## Ba2SrZr3O9 [P-3m1]
TPSS results
computed band gap Eg: 3.36 eV

## LuGaSn [Imma, #74], at p = 4.5 GPa
PBEsol+D3(BJ) results
computed band gap Eg: 0.00 eV

## 1T-SnSe2 [P-3m1], +2.25% uniaxial strain along [11-20], other dimensions held
GW (G0W0@PBE) results
computed band gap Eg: 0.59 eV
measured: unstrained SnSe2 (P-3m1): band gap = 1.31 eV (indirect absorption edge at 5-300 K)

## cubic barium titanate [Pm-3m, #221], -2.4% biaxial strain in (001), no Poisson relaxation
DFT-PBE results
computed band gap Eg: 1.89 eV
measured: unstrained BaTiO3 (Pm-3m): band gap = 3.41 eV (thermal gap from high-temperature equilibrium conductivity (above 600 C), conductivity minimum vs PO2)

## PtPd3Si4 [Pm], +3.6% biaxial strain in the (010) plane, other dimensions held
DFT-PBE results
computed band gap Eg: 0.00 eV

## Ge2SnMgO4 [P4mm, #99], at p = 3 GPa
HSE06@PBE results
computed band gap Eg: 2.13 eV

## Ag2NiSn [F-43m], -1% uniaxial strain along [001]
WC results
computed band gap Eg: 0.00 eV

## ordered Si0.5Ge0.5 [Cm, #8]
rVV10 results
computed band gap Eg: 0.48 eV
measured: Si0.5Ge0.5 (alloy, amorphous): optical gap = 1.45 eV (film, hydrogenated a-Si,Ge:H, about 50 at.% Ge, glow discharge, Tauc plot)

## VSbCl [P3m1]
PBE+D3(BJ) results
remark: not the ground state
computed band gap Eg: 0.00 eV

## zinc-blende tin carbide
PBE0 results
remark: doubtful: the pseudopotential, basis or grid may have caused an error
computed band gap Eg: 2.73 eV

## GeSiO4 [P21], -0.8% biaxial strain in the (001) plane
HSE06@PBE results
computed band gap Eg: 6.12 eV

## ordered In0.75Al0.25N [Pm, #6], ε_[100] = +1%, uniaxial
DFT-r2SCAN results
computed band gap Eg: 0.68 eV